First-principles data

[rSCAN] Fe₄N [Pm-3m, #221], +1% uniaxial strain along [001] (remark: doubtful): volume = 10.9 Å³ per atom [observed: unstrained Fe4N (P-43m): volume 10.89 Å³/atom (diffraction)]
[DFT-PBEsol] YAgCs₂Cl₆ [Fm-3m, #225]: volume = 29.5 Å³ per atom
[DFT-PBEsol] CdGeP₂ [R3m, #160], -1.5% biaxial strain in the (0001) plane: volume = 22.4 Å³ per atom [observed: unstrained CdGeP2 (I-42d): volume 22.15 Å³/atom (diffraction)]
[non-SCC DFTB (tight binding)] α-cristobalite SiO₂ [P4₁2₁2, #92], +2% biaxial strain in the (100) plane: volume = 14.1 Å³ per atom [observed: unstrained SiO2 (P41212): volume 14.27 Å³/atom (296 K, diffraction)]
[PBE+D3(BJ)] ordered W₀.₅Mo₀.₅Se₂ [P-6m2, #187], +1.2% biaxial strain in the (0001) plane: volume = 20.2 Å³ per atom
[DFT-PBEsol] WC-type NbN [P-6m2, #187]: volume = 10.6 Å³ per atom [observed: volume 10.44 Å³/atom (diffraction)]
[DFT-PBEsol] Ti3C2Si [P63/mmc]: volume = 11.8 Å³ per atom [observed: volume 11.89 Å³/atom (diffraction)]
[PET-OMat-S (machine-learned potential)] AlMn₂W [Fm-3m, #225]: volume = 12.9 Å³ per atom
[DFT-PBEsol] Rh₃Ru₇ [P3m1, #156], +2% biaxial strain in the (10-10) plane: volume = 13.7 Å³ per atom
[SevenNet-l3i5 (machine-learned potential)] HgTlPt₂Mg₂Si₂ [P3m1, #156], +0.8% biaxial strain in the (0001) plane: volume = 20.5 Å³ per atom
[r2SCAN+rVV10] CsCl-type PbLi: volume = 21.8 Å³ per atom [observed: volume 21.84 Å³/atom (diffraction)]
[SevenNet-l3i5 (machine-learned potential)] Sr₂BaO₃ [P-3m1, #164], P3m1 order with 17% unlike pairs: volume = 19.1 Å³ per atom
[rev-vdW-DF2] HfNbSTe₃ [P3m1, #156]: volume = 26.3 Å³ per atom
[DFT (LDA)] CoTe [P6₃/mmc, #194]: volume = 16.8 Å³ per atom
[DFT-PBE] CrMo₂TiB₄ [Amm2, #38], -1% biaxial strain in the (100) plane: volume = 9.7 Å³ per atom
[WC] BiSbS₃ [C2, #5]: volume = 23.8 Å³ per atom